1. MnSe (manganese selenide) [No. 194]: revPBE (remark: not the ground state; doubtful) average volume per atom 20.5 Å^3/atom [observed: MnSe (P63mc): volume = 24.70 Å³/atom (diffraction)]
2. Zn4Te3S [No. 8]: MS2 theoretical minimum direct band gap 0.917 eV
3. Al4YN5 [No. 139]: GGA-PBEsol average electron effective mass 0.17 m_0
4. FeCoPtNi [Pmmm], +0.8% biaxial strain in the (010) plane: optB88-vdW magnetization M 1.40 μB/atom [observed: unstrained FeCoPtNi (alloy, Fm-3m): saturation moment per atom = 1.452 μB (50 K, isothermal magnetization)]